DFT results

| Formula | Symmetry | System | Method | Remark | Result | experiment |
|---|---|---|---|---|---|---|
| Y2C electride | No. 166 | - | r²SCAN | - | theoretical energy band gap 0.00 eV | band gap 0 eV (metallic, no gap) |
| InRbTe2 | - | (101) surface slab, approximately 8 Å thick | HSEsol | - | theoretical energy band gap 2.08 eV | - |
| VZrF6 | No. 139 | titanium on the vanadium site (Ti_V), site fraction 1/4 | GGA-PBEsol | - | energy of substitution -0.93 eV | - |
| AlScGaN3 | I4mm | (110) surface, 4.3 Å film | GGA-PBEsol | - | IP 4.17 eV | - |
| Al2GaInN4 | No. 156 | - | GGA-PBE | - | formation energy from the elements -0.70 eV/atom | - |
| HfSSe | No. 156 | 2D form, 5-layer stack | PBE+D3(BJ) | - | average nearest-neighbour interatomic distance 2.580 Å; out-of-plane distance between the outermost atoms 26.76 Å; average interlayer distance d 5.931 Å | - |
| WSeTe | P-3m1 | sheet, 2 layers | PBE+D3(BJ) | doubtful | hole effective mass (harmonic mean over directions) 0.598 m_e | - |
| theta-Al2O3(1 0 0) slab | No. 12 | 17.0 Å thick | HSE06@PBE | - | theoretical energy band gap 6.29 eV | bulk Al2O3 (θ, C2/m): band gap 7.4 eV |
| cristobalite-type GeO2 | No. 92 | bismuth on the germanium site (Bi_Ge), site fraction 1/8 | PET-OMat-S+D3(BJ) (machine-learned potential) | - | energy of substitution 3.29 eV | - |
| IrCo2Pt | I-4m2 | - | SevenNet-l3i5 (machine-learned potential) | - | minimum optical phonon frequency ω_min at the Γ point (imaginary modes negative) 108.8 cm-1 | - |
| CuAl2 | No. 164 | neutral antisite aluminum on the copper sublattice (Al_Cu), 27 atoms/cell | GGA-PBEsol | - | D(E) averaged from about 0.4 eV below to about 0.4 eV above E_F 0.266 states/eV per atom | - |
| MgHgZnTe3 | P3m1 | - | GGA-PBE | - | CBM effective mass 0.07 m_e | - |
| PdRb2Te2 | No. 71 | - | rev-vdW-DF2 | doubtful: it includes the strain energy of another functional's geometry | formation energy from the elements -0.75 eV/atom | - |
| Pt3Gd | - | (111) surface slab, thickness ≈ 9 Å, Zr substituted for the outermost Gd | GGA-PBEsol | - | net magnetic moment μ 0.89 μB/atom | - |
| RuTe2 | Pa-3 | neutral Ru vacancy, 24-atom cell, Te-rich | r²SCAN | - | E_f 1.35 eV | - |
| InP | - | (110) surface slab, approximately 8 Å thick | GGA-PBE | - | EA 4.03 eV | - |
| CuLi2O2(0 1 0) slab | No. 71 | 7.4 Å thick | GGA-PBEsol | - | average nearest-neighbour interatomic distance 1.906 Å; film thickness measured between the outermost atomic centers 5.598 Å; minimum distance between any two atoms 1.872 Å | - |
| Hg2Cd3SeTe4(1 0 0) slab | No. 119 | 4.6 Å thick | GGA-PBE | - | IP 5.24 eV | - |
| Zr4Nb2CN5 | P2/m | close pair | LDA (VWN) | doubtful: it includes the strain energy of another functional's geometry | binding energy E_b of the defect pair (negative for attraction) 0.103 eV | - |
| MoTaS4 | No. 187 | -1.2% biaxial strain in the (0001) plane | LDA | doubtful | D(E) averaged from about 0.4 eV below to about 0.4 eV above E_F 0.329 states/eV per atom | - |
| LaNaO2 | - | (110) surface slab, thickness ≈ 8 Å, Sm substituted for the outermost La | r²SCAN | - | EA 2.48 eV | - |
| TiKO3 | No. 25 | - | SCAN | - | D(E) averaged from about 0.4 eV below to about 0.4 eV above E_F 0.480 states/eV per atom | - |
| β-InSe | - | 2D form, 2-layer stack | PBE+D3(BJ) | doubtful | hole effective mass (harmonic mean over directions) 2.389 m_e | - |
| MgZn2O3 | P3m1 | Cu substituting for Mg (site 2 of 2), 1 in 6 | HSEsol | doubtful | theoretical largest gap near E_F 2.618 eV | MgZn2O3 (alloy, P63mc): band gap 3.99 eV (film, optical transmission) |
| SnSiO4 | No. 20 | - | vdW-DF2 | - | CBM effective mass 0.53 m_e | - |
| CuBa2O3 | - | (001) surface slab, ≈13-Å-thick layer with the outermost Ba substituted by Sr, indices in the ordered crystal's lattice basis | GGA-PBEsol | doubtful | D(E) averaged from about 0.2 eV below to about 0.2 eV above E_F 0.111 states/eV per atom; spin polarization P close to the Fermi level 2.66 % | - |
| Sn2Si3Ge5 | No. 8 | antimony on the tin site (Sb_Sn) (site 1 of 2), site fraction 1/6 | rVV10 | doubtful: it includes the strain energy of another functional's geometry | energy of substitution 0.16 eV | - |
| SnWSe4 | No. 187 | - | LDA+SOC | doubtful: the average over energy may be far from the value at the Fermi level itself, and can even change the other way | D(E) averaged from about 0.4 eV below to about 0.4 eV above E_F 0.310 states/eV per atom | - |
| CdAg5Mg4(1 1 0) slab | No. 123 | 7.1 Å thick | r2SCAN+rVV10 | - | theoretical energy band gap 0.00 eV | - |
| CoIrMn2Ge2 | No. 187 | ruthenium on the iridium site (Ru_Ir), site fraction 1/6 | r²SCAN | doubtful: it includes the strain energy of another functional's geometry | energy of substitution 0.40 eV | - |
| Tl3Br2I | No. 187 | neutral oxygen at an interstitial site (O_i), 24-atom cell, chemical potentials of the pure elements | MACE-MPA-0 (machine-learned potential) | - | E_f 0.23 eV | - |
| TiSeTe | No. 187 | antimony on the tellurium site (Sb_Te), site fraction 1/8 | LDA | doubtful: it includes the strain energy of another functional's geometry | energy of substitution 0.87 eV | - |